Simulation summary

Within PBE0, alpha′-NaV2O5 is found to have a volume per atom of 12.5 Å3/atom. As measured, NaV2O5 (Pmmn) has a volume of 12.12 Å³/atom (diffraction).
Mg3Al2Si3O12 (Ia-3d) was studied in DFT (PBE), where its volume per atom equals 9.7 Å3/atom. When Mg3Al2Si3O12 (Ia-3d) is measured, the volume is 9.40 Å³/atom (diffraction).
hauerite (manganese disulfide) (Pa-3) was studied in revPBE, where its volume per atom equals 18.8 Å3/atom. In experiments on MnS2 (Pa-3), the volume is 18.76 Å³/atom (diffraction).
GdScS3 (Pnma) was studied in hybrid DFT (HSE06), where its spin contribution to the Gd magnetic moment equals 6.99 Bohr magnetons.